DFT results

Q: What does AM05 give for the 4H-SiC (101̄0) surface in P6₃mc, no. 186 (H-capped slab of thickness 8.1 Å)?
A: The ionization potential (IP) is 4.94 eV.

Q: What does optB88-vdW give for the ordered Ge₀.₅Si₀.₅O₂ (0 0 1) surface in P2₁, no. 4 (14.3 Å slab)?
A: The ionization potential (IP) is 8.27 eV.

Task: estimate the revTPSS result for the zinc-blende GaAs (1 1 0) surface in F4̄3m, no. 216 (10.0 Å slab).
Answer: ionization potential (IP) 4.94 eV
In the lab, it shows an ionisation energy of 5.48 eV (single crystal, (110) face, 1x1 surface).

Q: What does r²SCAN+D4 give for a 2D form of Sb₂Se₃ in Pnma, no. 62 (2-layer stack)?
A: The ionization potential (IP) is 5.12 eV.
When Sb2Se3 (orthorhombic, Pbnm setting, Pnma) is measured, the ionisation energy is 5.13 eV ((100) face, XPS valence band edge and secondary electron cut-off).

Q: What does PBE0@PBE give for a 2D form of 2H-WSSe in P6₃mc, no. 186 (3-layer stack) (remark: doubtful)?
A: The ionization potential (IP) is 4.26 eV.

Task: estimate the HSEsol result for the gamma-CsPbI₃ (0 1 0) surface (4.9 Å slab).
Answer: ionization potential (IP) 6.66 eV
When CsPbI3 (orthorhombic perovskite, Pnma) is measured, the ionisation energy is 6.25 eV (film, UPS with fitted band onset).

Task: estimate the PBEsol result for the (11-20) surface of Ga3AlP2As2 in R3m (9.8 Å film).
Answer: ionization potential (IP) 5.22 eV

Q: What does r2SCAN give for a thin (101̄0)-oriented layer of InN (thickness ≈ 12 Å)?
A: The ionization potential (IP) is 5.26 eV.